compound  space group  method  result  measured
monoclinic WNiO4  P2/c, #13  PBEsol+DMFT at 600 K, paramagnetic  largest instantaneous local moment along one axis by DMFT 1.89 μB; paramagnet's largest lasting local moment along one axis by DMFT 1.85 μB; gap of the paramagnet by DMFT 3.2 eV  optical gap 3.0 eV (from a Tauc plot that assumes an indirect gap, at room temperature, by optical absorption, on a platelet of compacted powder)
RbMnF4  P21/c  PBEsol+DMFT at 600 K, paramagnetic  largest instantaneous local moment along one axis by DMFT 3.98 μB; paramagnet's largest lasting local moment along one axis by DMFT 3.93 μB; gap of the paramagnet by DMFT 2.85 eV  -
monoclinic Fe3Si2O8  P2_1/c, #14  PBEsol+DMFT at 600 K, paramagnetic  largest instantaneous local moment along one axis by DMFT 4.79 μB; paramagnet's largest lasting local moment along one axis by DMFT 4.76 μB  -
spinel Cr2FeS4  Fd-3m, #227  PBEsol+DMFT at 600 K with a fixed double counting, paramagnetic  largest instantaneous local moment along one axis by DMFT 3.33 μB; lasting local moment by DMFT 3.19 μB  -
mullite-type Mn2YO5  -  PBEsol+DMFT at 600 K, paramagnetic  largest instantaneous local moment along one axis by DMFT 3.96 μB; paramagnet's largest lasting local moment along one axis by DMFT 3.87 μB; gap of the paramagnet by DMFT 2.0 eV  optical gap 1.21 eV
trigonal VMg2O3  P-3m1, #164  PBEsol+DMFT at 600 K, paramagnetic  largest instantaneous local moment along one axis by DMFT 2.96 μB; paramagnet's largest lasting local moment along one axis by DMFT 2.88 μB  -
monoclinic MoO5P  Cc, #9  r²SCAN+DMFT at 600 K, paramagnetic  largest instantaneous local moment along one axis by DMFT 1.65 μB; paramagnet's largest lasting local moment along one axis by DMFT 0.93 μB; gap of the paramagnet by DMFT 1.2 eV  -
cubic Sn4Cu3SrO12  Im-3, #204  r²SCAN+DMFT at 600 K, paramagnetic  largest instantaneous local moment along one axis by DMFT 0.94 μB; paramagnet's largest lasting local moment along one axis by DMFT 0.85 μB  -
Li4Ti9O20  I41/a  PBEsol+DMFT at 600 K, paramagnetic  largest instantaneous local moment along one axis by DMFT 1.19 μB; paramagnet's largest lasting local moment along one axis by DMFT 0.00 μB  -
orthorhombic CuSr2O3  Immm, #71  PBEsol+DMFT at 600 K, paramagnetic  largest instantaneous local moment along one axis by DMFT 0.92 μB; paramagnet's largest lasting local moment along one axis by DMFT 0.79 μB  -
Fe2O(SO4)2  C2/m  PBEsol+DMFT at 600 K, paramagnetic  largest instantaneous local moment along one axis by DMFT 4.74 μB; paramagnet's largest lasting local moment along one axis by DMFT 4.72 μB; gap of the paramagnet by DMFT 4.32 eV  -
CoV3O8  Iba2  PBEsol+DMFT at 600 K, paramagnetic  largest instantaneous local moment along one axis by DMFT 2.87 μB; paramagnet's largest lasting local moment along one axis by DMFT 2.83 μB; gap of the paramagnet by DMFT 1.24 eV  -
Sr2CuTeO6  I4/m  r²SCAN+DMFT at 600 K, paramagnetic  largest instantaneous local moment along one axis by DMFT 0.94 μB; paramagnet's largest lasting local moment along one axis by DMFT 0.86 μB  -
trigonal Ru2BiO6  P-31m, #162  PBEsol+DMFT at 600 K, paramagnetic  largest instantaneous local moment along one axis by DMFT 2.17 μB; paramagnet's largest lasting local moment along one axis by DMFT 1.70 μB; paramagnet's gap by DMFT 0.0 eV  -
cubic ScNi4Cu3O12  Im-3, #204  r²SCAN+DMFT at 600 K, paramagnetic  largest instantaneous local moment along one axis by DMFT 1.27 μB; paramagnet's largest lasting local moment along one axis by DMFT 0.35 μB; paramagnet's gap by DMFT 0.0 eV  -
orthorhombic FeKF4  Cmcm, #63  PBEsol+DMFT at 600 K, paramagnetic  largest instantaneous local moment along one axis by DMFT 4.82 μB; paramagnet's largest lasting local moment along one axis by DMFT 4.80 μB; gap of the paramagnet by DMFT 5.3 eV  -
rhombohedral Mo7La7O30  R-3, #148  PBEsol+DMFT at 600 K, paramagnetic  largest instantaneous local moment along one axis by DMFT 2.86 μB; paramagnet's largest lasting local moment along one axis by DMFT 2.64 μB; gap of the paramagnet by DMFT 1.2 eV  -
tetragonal MoGaO4  I4_1md, #109  r²SCAN+DMFT at 600 K, paramagnetic  largest instantaneous local moment along one axis by DMFT 1.64 μB; paramagnet's largest lasting local moment along one axis by DMFT 0.88 μB  -
tetragonal V4SrO9  P4/n, #85  PBEsol+DMFT at 600 K, paramagnetic  largest instantaneous local moment along one axis by DMFT 1.60 μB; paramagnet's largest lasting local moment along one axis by DMFT 1.02 μB; gap of the paramagnet by DMFT 1.45 eV  -
spinel Cu2GeO4  I41/amd  r²SCAN+DMFT at 600 K, paramagnetic  largest instantaneous local moment along one axis by DMFT 0.94 μB; paramagnet's largest lasting local moment along one axis by DMFT 0.86 μB  -
Li2NiO2  P-3m1  r²SCAN+DMFT at 600 K, paramagnetic  largest instantaneous local moment along one axis by DMFT 1.92 μB; paramagnet's largest lasting local moment along one axis by DMFT 1.89 μB; gap of the paramagnet by DMFT 6.2 eV  -
monoclinic RuZnO4  P2/c, #13  r²SCAN+DMFT at 600 K, paramagnetic  largest instantaneous local moment along one axis by DMFT 1.80 μB; paramagnet's largest lasting local moment along one axis by DMFT 0.72 μB; paramagnet's gap by DMFT 0.0 eV  -
TiMnO3-II  -  r²SCAN+DMFT at 600 K, paramagnetic  largest instantaneous local moment along one axis by DMFT 4.84 μB; paramagnet's largest lasting local moment along one axis by DMFT 4.82 μB  -
Li2MnGeO4  Pmn21  PBEsol+DMFT at 600 K, paramagnetic  largest instantaneous local moment along one axis by DMFT 4.85 μB; paramagnet's largest lasting local moment along one axis by DMFT 4.84 μB; paramagnet's gap by DMFT 3.9 eV  -
grattarolaite (Fe3O7P)  -  PBEsol+DMFT at 600 K, paramagnetic  largest instantaneous local moment along one axis by DMFT 4.74 μB; paramagnet's largest lasting local moment along one axis by DMFT 4.71 μB; gap of the paramagnet by DMFT 4.56 eV  -
rhombohedral BaNi2As2O8  R-3, #148  r²SCAN+DMFT at 600 K, paramagnetic  largest instantaneous local moment along one axis by DMFT 1.91 μB; paramagnet's largest lasting local moment along one axis by DMFT 1.88 μB; gap of the paramagnet by DMFT 4.91 eV  -
tetragonal Cr2Ba2TlF11  I4/mmm, #139  r²SCAN+DMFT at 600 K, paramagnetic  largest instantaneous local moment along one axis by DMFT 3.00 μB; paramagnet's largest lasting local moment along one axis by DMFT 2.92 μB; gap of the paramagnet by DMFT 4.72 eV  -
monoclinic Fe4Bi3GdO12  Pm, #6  PBEsol+DMFT at 600 K, paramagnetic  largest instantaneous local moment along one axis by DMFT 4.71 μB; paramagnet's largest lasting local moment along one axis by DMFT 4.68 μB; gap of the paramagnet by DMFT 3.12 eV  -
orthorhombic Pt3CoO6  Cmmm, #65  PBEsol+DMFT at 600 K, paramagnetic  largest instantaneous local moment along one axis by DMFT 2.93 μB; paramagnet's largest lasting local moment along one axis by DMFT 2.91 μB; gap of the paramagnet by DMFT 0.42 eV  -
triclinic Fe2P2O7  P-1, #2  PBEsol+DMFT at 600 K, paramagnetic  largest instantaneous local moment along one axis by DMFT 3.90 μB; paramagnet's largest lasting local moment along one axis by DMFT 3.90 μB; gap of the paramagnet by DMFT 4.4 eV  -
Mg3RuO6  R-3  r²SCAN+DMFT at 600 K, paramagnetic  largest instantaneous local moment along one axis by DMFT 2.43 μB; paramagnet's largest lasting local moment along one axis by DMFT 2.00 μB; gap of the paramagnet by DMFT 0.0 eV  -
Ruddlesden-Popper Fe2Sr3O6  -  PBEsol+DMFT at 600 K, paramagnetic  largest instantaneous local moment along one axis by DMFT 4.68 μB; paramagnet's largest lasting local moment along one axis by DMFT 4.60 μB; gap of the paramagnet by DMFT 2.3 eV  -